Within PBE+U, CsCoP3O9 (P1) is found to have a magnetic moment of 0.00 Bohr magnetons per atom. Within DFT (PBEsol), berthierite (FeSb$_{2}$S$_{4}$) (Pnma, No. 62) (+2.4% biaxial strain in (001), no Poisson relaxation) is found to have a computed direct band gap of 0.440 eV. Within DFT-LDA, wurtzite aluminum arsenide (lattice parameters set to GaAs values) is found to have a G$_{H}$ of 39.77 GPa, an E$_{VRH}$ of 102.4 GPa, an elastic stiffness coefficient c$_{11}$ of 139.4 GPa, an elastic stiffness coefficient c$_{12}$ of 57.79 GPa and an elastic stiffness coefficient c$_{13}$ of 42.03 GPa. In experiments on unstrained AlAs (F-43m), the shear modulus is 44 GPa and the Young's modulus is 116 GPa. Within r2SCAN meta-GGA, AlPb$_{2}$NbO$_{6}$ (Pmm2, No. 25) is found to have a ρ of 8.505 g/cm^3, a mean nearest-neighbor separation of 2.032 Å, a lattice constant a of 3.933 Å, a unit cell dimension b of 7.817 Å, a c-axis lattice parameter of 4.003 Å and an average distance from the Al site to its 6 nearest neighbors of 1.966 Å. In2AlPAs2 (Imm2) (+1.5% shear strain between [010] and [001]) was studied in optB86b-vdW, where its electron effective mass m* equals 0.05 m_0. Within DFT (PBE), VNbO$_{4}$ (I$\bar{4}$m2, No. 119) (ferromagnetic configuration) is found to have a density of states N(E) averaged over approximately E$_{F}$ ± 0.4 eV of 0.506 states/eV per atom, a spin polarization near the Fermi level of 88.00 % and a highest spin magnetic moment among all atomic sites of 1.380 μ_B. Within DFT (PBE), TaNbCo$_{4}$ (P$\bar{6}$m2, No. 187) ((0001) plane strained biaxially by -0.8%) is found to have a mean atomic volume of 12.5 Å3/atom. Within DFT (PBE), LuNi2B2C (I4/mmm) (+1% biaxial strain in the (110) plane) is found to have a perpendicular strain ε$_{⊥}$ along the (110) normal of -0.564 %. Within GFN1-xTB (tight binding), PbSi$_{5}$N$_{8}$ (R$\bar{3}$m, No. 166) (+1.5% biaxial strain in (0001), no Poisson relaxation) is found to have a strain energy of 6.893 meV atom⁻¹ and a mean in-plane stress σ$_{∥}$ (positive = tensile) of 7.301 GPa. Within DFT-LDA, CuGaO2 (P4mm) is found to have an elastic stiffness coefficient c$_{44}$ of -9.98 GPa. 2H-silicon carbide (P6$_{3}$mc, No. 186) ((0001) plane strained biaxially by -1.5%) was studied in GFN1-xTB (tight binding), where its softest optical mode frequency at q = 0 (negative if unstable) equals 235.1 cm^-1. Within DFT (PBE), Pt$_{2}$CuIn (P4/mmm, No. 123) (uniaxial strain ε = +1% along [100]) is found to have a mean atomic volume of 15.9 Å3/atom. CdSc$_{2}$O$_{4}$ (Fd$\bar{3}$m, No. 227) was studied in MACE-MPA-0+D3(BJ) (machine-learned potential), where its ΔE$_{f}$ equals -3.04 eV/atom. Within DFT (PBEsol), Fe$_{5}$Ni (C2/m, No. 12) (uniaxial strain ε = +1.2% along [010]) is found to have a density of states N(E) averaged over approximately E$_{F}$ ± 0.2 eV of 1.056 states/eV per atom, a spin polarization near the Fermi level of -33.63 %, a highest spin magnetic moment among all atomic sites of 2.484 μ_B, a strain energy of 0.222 meV atom⁻¹ and a σ (uniaxial, tension positive) of 0.814 GPa. TiCo (P$\bar{6}$m2, No. 187) was studied in DFT (PBE), where its density of states N(E) averaged over approximately E$_{F}$ ± 0.2 eV equals 1.345 states/eV per atom and its mean magnitude of the group velocity on the Fermi surface equals 2.230 10⁵ m/s. ZnAl (R$\bar{3}$m, No. 166) ((0001) plane strained biaxially by +2%) was studied in WC, where its density of states N(E) averaged over approximately E$_{F}$ ± 0.2 eV equals 0.319 states/eV per atom and its mean magnitude of the group velocity on the Fermi surface equals 14.11 10⁵ m/s. Y3Sn6N11 (P4bm) was studied in HSE06@PBE, where its computed band gap E$_{g}$ equals 1.97 eV. Within DFT (PBE), InGaNSb (R3m) (+0.8% biaxial strain in the (10-10) plane) is found to have a c-axis lattice parameter of 20.20 Å, a ρ of 5.870 g/cm^3, a mean nearest-neighbor separation of 2.212 Å, a shortest N–X distance (X in the first shell) of 1.952 Å, a longest center-to-vertex distance in the N coordination polyhedron of 1.952 Å and a perpendicular strain ε$_{⊥}$ along the (10$\bar{1}$0) normal of -0.907 %. A 2D slab of nickel fluoride was studied in HSE06 hybrid DFT, where its highest spin magnetic moment among all atomic sites equals 1.790 μ_B. low quartz (silica) was studied in rigid-ion Morse (force field), where its mean atomic volume equals 12.7 Å3/atom. In the lab, it shows a volume of 12.56 Å³/atom (298 K, diffraction). VW4Si10 (I4/mmm) was studied in PET-OMAD-S (machine-learned potential), where its G$_{H}$ equals 163.7 GPa, its E$_{VRH}$ equals 388.3 GPa, its elastic stiffness coefficient c$_{11}$ equals 368.6 GPa, its elastic stiffness coefficient c$_{12}$ equals 125.7 GPa, its elastic stiffness coefficient c$_{13}$ equals 95.33 GPa and its elastic stiffness coefficient c$_{33}$ equals 494.6 GPa. CdCl2-type cobalt chloride (uniaxial strain ε = +1.6% along [11$\bar{2}$0]) was studied in LDA+U, where its highest spin magnetic moment among all atomic sites equals 2.692 μ_B. Experimentally, unstrained CoCl2 (rhombohedral, R-3m) has an ordered moment of 3 μB (for Co, neutron diffraction). Within MACE-MPA-0 (machine-learned potential), In2GaTlTe6 (P-6m2) is found to have a softest optical mode frequency at q = 0 (negative if unstable) of -85.52 cm^-1. In$_{3}$Al$_{2}$N$_{2}$Sb$_{3}$ (Imm2, No. 44) was studied in PET-OMat-S (machine-learned potential) (remark: without LO-TO splitting), where its highest phonon wavenumber at q = 0 (without LO–TO splitting) equals 711 cm^-1.